Computed values

| Crystal | Space group | Case | Functional | Remark | Result | measured |
|---|---|---|---|---|---|---|
| Cs2Ca2H2Cl3F | Fmmm | - | PET-MAD-S 1.6 (machine-learned potential) | - | G_VRH 18.83 GPa; modulus of elasticity (Hill average) 46.61 GPa; ω_max(Γ) of the simulation cell 1039 cm^-1; Poisson's ratio from the Hill-averaged bulk and shear moduli 0.237; polycrystalline longitudinal sound velocity 4.216 km s⁻¹; aggregate shear-wave velocity V_S 2.474 km s⁻¹ | - |
| Sc4Tl3InSe8 | R-3m, no. 166 | - | r²SCAN | - | directionally averaged hole effective mass (harmonic mean) 0.239 m_e; energy relative to the composition-weighted average of ScInSe2 and ScTlSe2 in their R-3m forms 0.455 meV atom⁻¹ | - |
| Pt2PdCu3 | P4/mmm, no. 123 | - | EAM (force field) | without LO-TO splitting | maximum zone-center phonon frequency (no LO-TO splitting) 241 cm^-1 | - |
| PtTeSe4 | P-1 | sheet, 2 layers | HSE06+D3(BJ) | - | calculated band gap 0.86 eV | - |
| PdPtNi6B4 | Amm2, no. 38 | - | TPSS | - | density of states within about 0.4 eV of the Fermi energy 0.600 states/eV per atom | - |
| Sr3Pd7Si2 | C2/m | neutral Sr interstitial, 36-atom cell, from the pure elements | GGA-PBEsol | - | formation enthalpy 4.17 eV | - |
| InGa3As2Sb2 | C2, no. 5 | In-site Al, 1 in 4 | GGA-PBEsol | - | substitutional energy -0.27 eV | - |
| CuAu-ordered copper indium sulfide | - | Cu-site Ge, 1 in 8 | PET-OMat-S (machine-learned potential) | - | substitutional energy 1.61 eV | - |
| PuCl3 | P63/m | - | r²SCAN | doubtful | density of states within about 0.4 eV of the Fermi energy 0.781 states/eV per atom; spin polarization near the Fermi level 100 % | - |
| CaPtAl | P-62m, no. 189 | - | GGA-PBEsol | - | atomic volume 19.3 Å³ per atom | CaPtAl (Pnma): volume 19.82 Å³/atom (293 K, diffraction) |
| perovskite lanthanum yttrium oxide | - | O-site H (4-fold site), 1 in 24 | r2SCAN+D3(BJ)-ATM | - | net spin magnetisation per cell 1 μB; highest spin magnetic moment among all atomic sites 0.092 μB | - |
| Hf5TaC6 | - | (010) thin film, about 15 Å thick ({110} on the underlying cubic axes), with B for the outermost C | GGA-PBEsol | - | nearest-neighbor distance averaged over all atoms 2.166 Å; thickness between the outermost atoms 13.59 Å; nearest-neighbour separation between a substitutional atom and the host film 2.290 Å | - |
| MgCo2B2 | I4/mmm | - | HSE | - | calculated band gap 0.00 eV | - |
| Hf5Fe4Al | P4/mmm, no. 123 | - | GGA-PBEsol | - | lattice parameter along the a axis 3.115 Å; c-axis length 16.07 Å | - |
| AuCu5 | Cmmm, no. 65 | (100) face, 7.3 Å film | r²SCAN | doubtful: the k-mesh, or the interpolation on it, may be too coarse | density of states within about 0.2 eV of the Fermi energy 0.409 states/eV per atom | - |
| CsNaCd2Sb2 | C2/m, no. 12 | - | r²SCAN | - | lattice parameter along the a axis 8.441 Å; length of lattice vector b 4.884 Å; c-axis length 9.559 Å; ρ_calc 5.261 g/cm3; nearest-neighbor distance averaged over all atoms 3.102 Å; mean separation ⟨d⟩ between cadmium and its 7 closest neighbors 3.072 Å | - |
| Ti3VCN3 | R3m | - | PBEsol+DMFT | - | largest paramagnetic-state d-shell local moment at long times 0.315 μB; largest unscreened (instantaneous) d-shell local moment 1.825 μB | - |
| GaMoO4F | P4/nmm, no. 129 | (100) face, 10.2 Å film | GGA-PBEsol | - | ionization potential (IP) 7.94 eV | - |
| Ru4FeGa5 | P4/mmm, no. 123 | (101) face, 11.7 Å film | LDA | - | vacuum work function 4.20 eV | - |
| MgNiAu6 | P4/mmm, no. 123 | - | HSE | - | density of states within about 0.4 eV of the Fermi energy 0.290 states/eV per atom | - |
| ScCr2Te4 | C2/m, no. 12 | (001) face, 12.2 Å film | r²SCAN | - | density of states within about 0.2 eV of the Fermi energy 0.393 states/eV per atom; spin polarization near the Fermi level 86.45 %; highest spin magnetic moment among all atomic sites 3.777 μB | - |
| LiAgHgSnS3Te | P1, no. 1 | - | r²SCAN | doubtful | directionally averaged hole effective mass (harmonic mean) 0.853 m_e | - |
| Pt2Ni5Ga2 | C2/m, no. 12 | - | MACE-MPA-0 (machine-learned potential) | - | ΔH_f -0.29 eV/atom | - |
| Hf6CN2 | P-31m, no. 162 | (11-20) face, 8.3 Å film | rev-vdW-DF2 | - | calculated band gap 0.00 eV | - |
| In3Te4 | R-3m, no. 166 | - | r2SCAN+D3(BJ) | - | lattice parameter along the a axis 4.283 Å; c-axis length 40.87 Å | a = 4.27, c = 40.9 Å (hR7) |
| Sb6S4Se2Te3 | - | neutral antisite S on the Se sublattice (3-fold site) in a sheet, 30-atom cell, from the pure elements | GAM | doubtful: it includes the strain energy of another functional's geometry | formation enthalpy 0.03 eV | - |
| RuOsSe4 | P2/m | neutral Ru vacancy, 24-atom cell, from the pure elements | PET-OMat-S (machine-learned potential) | - | formation enthalpy 1.58 eV | - |
| Ag2GeS2Se | Cmc21 | (100) surface, 5.9 Å film | HSE | - | ionization potential (IP) 6.34 eV | - |
| Cd2Au2InSn | P-4m2, no. 115 | - | HSE | doubtful: it includes the strain energy of another functional's geometry | energy relative to the composition-weighted average of CdAuSn and CdAuIn in their F-43m forms -1.111 meV atom⁻¹ | - |
| Ti3Co2IrRh3Al3 | Imm2, no. 44 | - | MACE-MPA-0 (machine-learned potential) | doubtful: it relaxed to a cell whose proportions differ from the given one's by over 8% | ΔH_f -0.86 eV/atom | - |
| Ga5N2As2Sb | R3m, no. 160 | (11-20) face, 5.6 Å film | WC | - | electron affinity (EA) 4.36 eV | - |
| V2WMo2 | R-3m, no. 166 | - | GGA-PBEsol | - | wavenumber of the lowest-lying optical phonon at the Brillouin zone centre (negative if imaginary) 179.9 cm^-1 | - |